Calculated properties

We ran DFT (PBEsol) on Ta₄Al₂₃ (P6₃/mmc) (using the V₄Al₂₃ cell parameters) (remark: without LO-TO splitting) and found that its highest zone-center phonon frequency is 482 cm-1.

We ran MACE-MPA-0 (machine-learned potential) on Ta₃NiGe₂Si₂ (Pmm2) (remark: doubtful: it relaxed to a cell whose proportions differ from the given one's by over 8%; without LO-TO splitting) and found that its highest zone-center phonon frequency is 288 cm-1.

When Mo₃GaC₂ (P6₃/mmc) is calculated with DFT (PBEsol) (remark: without LO-TO splitting), the highest zone-center phonon frequency is 663 cm-1.

When NbIr2Co (P4/mmm) is calculated with SevenNet-0 (machine-learned potential) (remark: without LO-TO splitting), the highest zone-center phonon frequency is 173 cm-1.

We ran DFT (PBEsol) on Zr₂Zn₃Al₃ (Pmmm) (remark: without LO-TO splitting) and found that its highest zone-center phonon frequency is 335 cm-1.

When RbUO₃Cl (P2₁/m) (+3% [100] uniaxial strain, lateral dimensions fixed) is calculated with DFT (PBEsol) (remark: without LO-TO splitting), the highest zone-center phonon frequency is 815 cm-1.

When TaFe₄Au (F-43m) is calculated with DFT (r2SCAN) (remark: doubtful; without LO-TO splitting), the highest zone-center phonon frequency is 401 cm-1.

We ran DFT (r2SCAN) on BaCd₂P₂ (P-3m1) (biaxial ε_∥ = +3%, (11-20) plane) (remark: without LO-TO splitting) and found that its highest zone-center phonon frequency is 245 cm-1. In the lab, unstrained BaCd2P2 (P-3m1) shows a highest zone-centre phonon of 262 cm⁻¹ (powder, Raman).

When Al₅N₃As₂ (C2) is calculated with DFT (PBEsol) (remark: without LO-TO splitting), the highest zone-center phonon frequency is 624 cm-1.

We ran DFT (PBEsol) on La₃Pt₂N₃P₂ (I4/mmm) (remark: without LO-TO splitting) and found that its highest zone-center phonon frequency is 865 cm-1.

When TaWSSe₃ (P-3m1) is calculated with rVV10 (remark: without LO-TO splitting), the highest zone-center phonon frequency is 382 cm-1.

When VCu3 (Fm-3m) is calculated with PET-OMat-S (machine-learned potential) (remark: without LO-TO splitting), the highest zone-center phonon frequency is 256 cm-1.

When MgHg2Te3 (Cc) is calculated with DFT (PBEsol) (remark: without LO-TO splitting), the highest zone-center phonon frequency is 251 cm-1.

When Na2LiCoH6 (Fm-3m) is calculated with PET-OMat-S (machine-learned potential) (remark: without LO-TO splitting), the highest zone-center phonon frequency is 1860 cm-1.

When Cd3In (Pm-3m) is calculated with DFT (r2SCAN) (remark: without LO-TO splitting), the highest zone-center phonon frequency is 118 cm-1.

When URuSn₅ (P4/mmm) is calculated with DFT (PBEsol) (remark: without LO-TO splitting), the highest zone-center phonon frequency is 193 cm-1.

When Mg₂Hg₂S₃Se (R3m) is calculated with PET-OMat-S (machine-learned potential) (remark: without LO-TO splitting), the highest zone-center phonon frequency is 343 cm-1.

When Ti₃Cr₃C₄ (P3m1) is calculated with PET-OMat-S (machine-learned potential) (remark: without LO-TO splitting), the highest zone-center phonon frequency is 674 cm-1.

We ran DFT (PBEsol) on SrLiBi (P-6m2) (remark: without LO-TO splitting) and found that its highest zone-center phonon frequency is 367 cm-1.

When Ni₃Ag₇ (C2/m) is calculated with EAM (force field) (remark: without LO-TO splitting), the highest zone-center phonon frequency is 199 cm-1.

We ran MACE-MPA-0 (machine-learned potential) on Zr₂Ta₅ (I4/mmm) (remark: without LO-TO splitting) and found that its highest zone-center phonon frequency is 142 cm-1.

We ran PET-OMAD-S+D3(BJ) (machine-learned potential) on In₂Al₄As₃Bi₃ (P3m1) (remark: without LO-TO splitting) and found that its highest zone-center phonon frequency is 358 cm-1.

When Sc8B2N2Se3S (C2/m) is calculated with PET-OMAD-S (machine-learned potential) (remark: without LO-TO splitting), the highest zone-center phonon frequency is 551 cm-1.

When Mg₂SnZnO₄ (P2/m) is calculated with DFT (PBEsol) (remark: without LO-TO splitting), the highest zone-center phonon frequency is 520 cm-1.